Computed values

* cubic diamond (C): rMGGAC theoretical energy gap 4.55 eV [experimental value: band gap = 5.45 eV (diamond, 298 K)]
* cubic ordered Hf$_{0.75}$Zr$_{0.25}$ in Pm$\bar{3}$m, no. 221: SOGGA (remark: without LO-TO splitting) highest optical phonon frequency at Γ 156 1/cm
* trigonal Al$_3$Cu$_4$Rh in P3m1, no. 156: HSE06 theoretical energy gap 0.00 eV
* tetragonal ZnPdLaGe$_2$ in I$\bar{4}$m2, no. 119, (110) in-plane biaxial strain of -1%: HSE06 D(E) averaged from about 0.2 eV below to about 0.2 eV above E$_F$ 0.188 states/eV per atom, energy relative to the unstrained structure 2.203 meV/atom, average in-plane stress (σ$_{xx}$ + σ$_{yy}$)/2 (tensile > 0) -1.786 GPa
* hexagonal ordered W$_{0.25}$Mo$_{0.75}$Ru in P$\bar{6}$m2, no. 187: HSE06 (remark: without LO-TO splitting) highest optical phonon frequency at Γ 233 1/cm
* orthorhombic RuW$_2$Ta$_3$ in Cmm2, no. 35: HISS theoretical energy gap 0.00 eV
* antiperovskite Ba3SnO in Pm-3m: PET-OMat-S (machine-learned potential) volume 33.7 Å3/atom [experimental value: volume = 32.34 Å³/atom (diffraction)]
* tetragonal Zn$_4$KP$_2$As in P4/mmm, no. 123, same cell size and shape as RbZn$_4$P$_2$As: r²SCAN (remark: without LO-TO splitting) highest optical phonon frequency at Γ 309 1/cm
* cubic SnAuLa in F$\bar{4}$3m, no. 216: r²SCAN volume 28.2 Å3/atom
* trigonal ZrIn$_2$Br$_6$ in P$\bar{3}$m1, no. 164: r2SCAN+rVV10 nearest-neighbor distance averaged over all atoms 2.759 angstrom, lattice parameter a 7.406 angstrom, c 6.079 angstrom, mean radius of the first coordination shell around the bromine site 2.625 angstrom
* orthorhombic MgH$_2$ in Pnma, no. 62: PBEsol Debye temperature Θ$_D$ from the average sound velocity 711.0 K
* tetragonal Si$_2$C$_3$ in I$\bar{4}$m2, no. 119: DD-r2SCANH theoretical energy gap 2.38 eV